hexagonal AlTi4N3 (P63/mmc); r²SCAN-L; average volume per atom: 11.3 A^3/atom [measured: volume = 11.33 Å³/atom (diffraction)]
tetragonal Ni2CaGeSi (P4/nmm); r²SCAN+rVV10; ΔE_f: -0.58 eV per atom